{"formula": "MnZr₆Te₂", "sg": "P6̄2m, no. 189", "xc": "r2SCAN meta-GGA", "V/N [A^3/atom]": 21.6}
{"formula": "thortveitite-type Mg2As2O7", "sg": "C2/m", "xc": "r2SCAN+rVV10", "V/N [A^3/atom]": 11.7, "lab value": "volume 11.77 Å³/atom (diffraction)"}
{"formula": "CoLaGeN", "sg": "P4/nmm, no. 129", "xc": "r2SCAN meta-GGA", "V/N [A^3/atom]": 15.9}
{"formula": "AuAg₃Te₂", "sg": "I4₁32, no. 214", "xc": "r2SCAN+rVV10", "V/N [A^3/atom]": 23.3, "lab value": "volume 23.37 Å³/atom (diffraction)"}
{"formula": "Y2Zn3", "sg": "Cmcm", "xc": "r2SCAN+rVV10", "V/N [A^3/atom]": 21.1}
{"formula": "rock-salt SnSe", "sg": "Fm-3m", "xc": "r2SCAN+rVV10", "V/N [A^3/atom]": 26.8, "lab value": "volume 27.27 Å³/atom (diffraction)"}
{"formula": "Mo₂AgTmO₈", "sg": "P2/c, no. 13", "xc": "r2SCAN meta-GGA", "V/N [A^3/atom]": 12.4}
{"formula": "matlockite-type BiOCl", "xc": "r2SCAN+rVV10", "V/N [A^3/atom]": 18.6, "lab value": "volume 18.52 Å³/atom (diffraction)"}
{"formula": "Ag16Cu8P7NS32", "sg": "I-4", "xc": "r2SCANh", "V/N [A^3/atom]": 19.7}
{"formula": "stannite-type GaZn₂CuSe₄", "xc": "r2SCAN meta-GGA", "V/N [A^3/atom]": 22.2}
{"formula": "PrIn7Se20", "sg": "Cm", "xc": "r2SCAN+rVV10", "V/N [A^3/atom]": 27.8}
{"formula": "Ga₃AgY₂", "sg": "P3m1, no. 156", "xc": "r2SCAN meta-GGA", "V/N [A^3/atom]": 20.9}
{"formula": "wurtzite BeO", "sg": "P63mc", "xc": "HSEsol", "V/N [A^3/atom]": 6.7, "lab value": "volume 6.90 Å³/atom (diffraction)"}
{"formula": "In₂AgAsS₂", "sg": "I4̄m2, no. 119", "xc": "r2SCAN+rVV10", "V/N [A^3/atom]": 25.5}
{"formula": "Sr₈P₅F", "sg": "P1, no. 1", "xc": "r2SCAN+rVV10", "V/N [A^3/atom]": 28.0}
{"formula": "GaNi₄Y₂Ge₃", "sg": "P4̄m2, no. 115", "xc": "r2SCAN+rVV10", "V/N [A^3/atom]": 15.6}
{"formula": "B2 ZnAg", "xc": "revTPSS", "V/N [A^3/atom]": 15.1, "lab value": "volume 15.72 Å³/atom (diffraction)"}
{"formula": "Al₁₅Mg₂Sr₂", "sg": "R3̄m, no. 166", "xc": "r2SCAN meta-GGA", "V/N [A^3/atom]": 19.4}
{"formula": "orthorhombic MnP", "sg": "Pnma, no. 62", "xc": "r2SCAN meta-GGA", "V/N [A^3/atom]": 12.3, "lab value": "volume 12.34 Å³/atom (diffraction)"}
{"formula": "InY₄N₃", "sg": "P6₃/mmc, no. 194", "xc": "r2SCAN meta-GGA", "V/N [A^3/atom]": 17.9}
{"formula": "hexagonal Laves phase Al₂Zr", "xc": "r2SCAN meta-GGA", "V/N [A^3/atom]": 17.6}
{"formula": "Hf₈N₇H", "sg": "Fm3̄m, no. 225", "xc": "r2SCAN meta-GGA", "V/N [A^3/atom]": 11.6}
{"formula": "Al₁₂GaSc₁₁N₂₄", "sg": "Pm, no. 6", "xc": "HSE06 hybrid DFT", "V/N [A^3/atom]": 12.0}
{"formula": "Ti₂MnSr₃O₉", "sg": "P3̄m1, no. 164", "xc": "r2SCAN meta-GGA", "V/N [A^3/atom]": 11.6}